DFT results

BaZrSb2O8 in P-3m1, trigonal by HSE06 hybrid DFT (remark: without LO-TO splitting) -> highest-frequency Γ mode without LO–TO splitting 940 cm⁻¹
BiSAt in P21/m, monoclinic by DFT (PBEsol) (remark: without LO-TO splitting) -> highest-frequency Γ mode without LO–TO splitting 243 cm⁻¹
Ca-Ni-Sn compound CaNiSn in P4/nmm, tetragonal, on the lattice of CaNiGe by DFT (PBEsol) (remark: without LO-TO splitting) -> highest-frequency Γ mode without LO–TO splitting 259 cm⁻¹
cubic ZnSe by r2SCAN meta-GGA (remark: without LO-TO splitting) -> highest-frequency Γ mode without LO–TO splitting 204 cm⁻¹; vs observed: highest zone-centre phonon 207 cm⁻¹ (zincblende, Raman scattering)
LaMoN3 (lanthanum molybdenum nitride) in Cmcm, orthorhombic by r2SCAN meta-GGA (remark: without LO-TO splitting) -> highest-frequency Γ mode without LO–TO splitting 933 cm⁻¹
Ta-V-Ru compound TaVRu2 in P4/mmm, tetragonal, on the lattice of ZrVRu2 by MACE-MPA-0 (machine-learned potential) (remark: without LO-TO splitting) -> highest-frequency Γ mode without LO–TO splitting 177 cm⁻¹
Rb2PoCl6 in I4/m, tetragonal by DFT (PBEsol) (remark: without LO-TO splitting) -> highest-frequency Γ mode without LO–TO splitting 281 cm⁻¹
K3H2F in P-3m1, trigonal by r2SCAN meta-GGA (remark: without LO-TO splitting) -> highest-frequency Γ mode without LO–TO splitting 816 cm⁻¹
ordered Mg0.5Zn0.5Te in P-4m2, tetragonal by DFT (PBEsol) (remark: without LO-TO splitting) -> highest-frequency Γ mode without LO–TO splitting 274 cm⁻¹
LuZrTi2P2 (lutetium zirconium titanium phosphide) in I4mm, tetragonal by MACE-MPA-0 (machine-learned potential) (remark: without LO-TO splitting) -> highest-frequency Γ mode without LO–TO splitting 331 cm⁻¹
HfSeH2 in R3m, -2.25% biaxial strain in the (0001) plane by vdW-DF3-opt1 (remark: without LO-TO splitting) -> highest-frequency Γ mode without LO–TO splitting 1517 cm⁻¹
rutile SnO2 in P42/mnm, +1.2% shear strain between [001] and [110] by rigid-ion Morse (force field) (remark: without LO-TO splitting) -> highest-frequency Γ mode without LO–TO splitting 858 cm⁻¹; vs observed: unstrained SnO2 (rutile, P42/mnm): highest zone-centre phonon 782 cm⁻¹ (single crystal, B2g)
Mg-La-Pd compound Mg2La2Pd in I4/mmm, tetragonal by HISS (remark: without LO-TO splitting) -> highest-frequency Γ mode without LO–TO splitting 215 cm⁻¹
InGa2P3 (indium gallium phosphide) in I-4m2, tetragonal, at 4 GPa by GAM (remark: without LO-TO splitting) -> highest-frequency Γ mode without LO–TO splitting 376 cm⁻¹
NiAs-type MgSe by r2SCAN meta-GGA (remark: without LO-TO splitting) -> highest-frequency Γ mode without LO–TO splitting 374 cm⁻¹
BaSeBr in Immm, orthorhombic, on the lattice of BaSeI by r2SCAN meta-GGA (remark: without LO-TO splitting) -> highest-frequency Γ mode without LO–TO splitting 279 cm⁻¹
LaTiTaO6 (lanthanum titanium tantalum oxide) in P-31c, trigonal by DFT (PBEsol) (remark: without LO-TO splitting) -> highest-frequency Γ mode without LO–TO splitting 742 cm⁻¹
HfSnPtSe6 (hafnium tin platinum selenide) in Cm, monoclinic by rVV10 (remark: without LO-TO splitting) -> highest-frequency Γ mode without LO–TO splitting 226 cm⁻¹
Na2TiTeO6 in R3, -1.6% biaxial strain in the (0001) plane by r2SCAN meta-GGA (remark: without LO-TO splitting) -> highest-frequency Γ mode without LO–TO splitting 719 cm⁻¹
Ta-Co-Ru compound Ta2CoRu5 in I4/mmm, tetragonal by MACE-MPA-0 (machine-learned potential) (remark: without LO-TO splitting) -> highest-frequency Γ mode without LO–TO splitting 230 cm⁻¹
AgInC4N4 in P-43m, cubic, at 6 GPa by DFT-LDA (remark: without LO-TO splitting) -> highest-frequency Γ mode without LO–TO splitting 2340 cm⁻¹
Ti3VC2Sb2 in P3m1 by PET-OMAD-S (machine-learned potential) (remark: without LO-TO splitting) -> highest-frequency Γ mode without LO–TO splitting 606 cm⁻¹
Heusler MnCo2Si in Fm-3m by HSE06 hybrid DFT (remark: without LO-TO splitting) -> highest-frequency Γ mode without LO–TO splitting 316 cm⁻¹
TiAs2O6F2 in P-3, trigonal by HSE06+D3 (remark: without LO-TO splitting) -> highest-frequency Γ mode without LO–TO splitting 1002 cm⁻¹
ordered Ga0.5In0.5As in R-3m, rhombohedral by HSE06 hybrid DFT (remark: without LO-TO splitting) -> highest-frequency Γ mode without LO–TO splitting 153 cm⁻¹
ScAlN2 in P3m1, -0.8% biaxial strain in the (0001) plane by DFT (PBEsol) (remark: without LO-TO splitting) -> highest-frequency Γ mode without LO–TO splitting 753 cm⁻¹
Na-Rh compound Na2Rh in Fm-3m, cubic by optB88-vdW (remark: without LO-TO splitting) -> highest-frequency Γ mode without LO–TO splitting 198 cm⁻¹
A15 W, -1.5% biaxial strain in the (001) plane by spline MEAM (force field) (remark: without LO-TO splitting) -> highest-frequency Γ mode without LO–TO splitting 265 cm⁻¹
Mn-Fe-Zn compound MnFeZn4 in P4/mmm, tetragonal, +1.6% uniaxial strain along [100] by r2SCAN meta-GGA (remark: without LO-TO splitting) -> highest-frequency Γ mode without LO–TO splitting 236 cm⁻¹
K2CaZrS4 (potassium calcium zirconium sulfide) in P2/m, monoclinic by DFT (PBEsol) (remark: without LO-TO splitting) -> highest-frequency Γ mode without LO–TO splitting 305 cm⁻¹
SnSTe in P63mc, +2% uniaxial strain along [1-100] by rVV10 (remark: without LO-TO splitting) -> highest-frequency Γ mode without LO–TO splitting 246 cm⁻¹
V-Ru compound V5Ru in Cmmm, orthorhombic by DFT (PBEsol) (remark: without LO-TO splitting) -> highest-frequency Γ mode without LO–TO splitting 308 cm⁻¹